Computed values

1. PbO (space group P213): rSCAN calculated band gap 2.61 eV [expt.: PbO (tetragonal alpha-PbO, P4/nmm): band gap 1.9 eV (optical measurement)]
2. A15 IrMo3, at 7.5 GPa: DFT (PBEsol) (remark: without LO-TO splitting) highest-frequency Γ mode without LO–TO splitting 304 cm⁻¹
3. orthorhombic ordered Ta0.5Nb0.5As (space group Imm2, no. 44): PBEsol+DMFT maximum dynamically screened moment of a d shell in the paramagnetic state 0.060 μ_B, maximum short-time (τ = 0) d-shell moment 1.728 μ_B, effective mass enhancement 1.049
4. orthorhombic W2NbC2N (space group Amm2, no. 38): r2SCAN meta-GGA lowest optical phonon frequency at Γ (imaginary shown as negative) 193.2 cm⁻¹